[hybrid DFT (HSE06)] Ta-Co-Ga compound TaCo₄Ga₃ in I4/mmm, (100) face, slab thickness = 8.2 Å (remark: doubtful): work function Φ = 4.5 eV
[mBEEF] Cu₆Y₆Te₂Se in P6̄2m (remark: doubtful: it includes the strain energy of another functional's geometry): formation energy from the elements = -0.8 eV atom⁻¹
[PBEsol+DMFT] ErNi₂P₂ (erbium nickel phosphide) in I4/mmm, substitutional zinc impurity at the nickel site, dopant: Zn, 25%: max. long-lived d moment (PM state) = 0.041 μB, max. instantaneous d moment = 0.951 μB
[rVV10] HgPH₃ in P2₁/m, 2D slab, 3-layer: valence band maximum below the vacuum level = 5.4 eV
[DFT (r2SCAN)] Y-Cu-Zn compound Y₃CuZn₂ in P4/mmm, (110) face, slab thickness = 9.8 Å: mean density of states in a window of roughly ±0.2 eV centred on EF = 0.793 states/eV per atom
[r2SCAN-L] YbIr2 in Fd-3m: V/N = 18 Å3/atom; vs experiment: volume = 17.42 Å³/atom (diffraction)
[WC] Mg-In compound MgIn₂ in Cm, (010) face, slab thickness = 8.4 Å (remark: doubtful): mean density of states in a window of roughly ±0.2 eV centred on EF = 0.410 states/eV per atom
[DFT-PBEsol] V2Mo13 in P-1, (010) surface, 12.7 Å film: mean density of states in a window of roughly ±0.2 eV centred on EF = 0.743 states/eV per atom
[DFT (r2SCAN)] ScAgTe₂ (scandium silver telluride) in R3m, neutral scandium-site vacancy, 28-atom cell, μi = μi(pure element): formation enthalpy = 5.1 eV
[DFT (r2SCAN)] RuAsSe in P21/c, (001) surface, 5.7 Å film: work function Φ = 5.1 eV
[HSE12] inverse spinel Fe₃O₄: largest single-site spin moment (m_max) = 4.084 μB; vs experiment: ordered moment = 3.82 μB (single crystal, for Fe, 298 K, A (tetrahedral) site, 1.2% Ti, room temperature uncertain)
[DFT (r2SCAN)] B20 NiSi in P213, Be substituting for Si, 25% Be: mean density of states in a window of roughly ±0.4 eV centred on EF = 0.302 states/eV per atom
[DFT (r2SCAN)] CrSnO₂ (chromium tin oxide) in R3̄m, substitutional fluorine impurity at the oxygen site, 1/14 substitution (remark: doubtful): mean density of states in a window of roughly ±0.4 eV centred on EF = 0.137 states/eV per atom
[hybrid DFT (HSE06)] BaRu₂Ge₂ (barium ruthenium germanide) in Fddd, (100) face, slab thickness = 6.3 Å: work function Φ = 3.8 eV
[mTASK] Tl₂PdBr₂Cl₄ in I4/mmm, (100) face, slab thickness = 10.4 Å: valence band maximum below the vacuum level = 7.4 eV
[hybrid DFT (HSE06)] Pd-Au-In compound PdAuIn in R3̄m: mean density of states in a window of roughly ±0.2 eV centred on EF = 0.350 states/eV per atom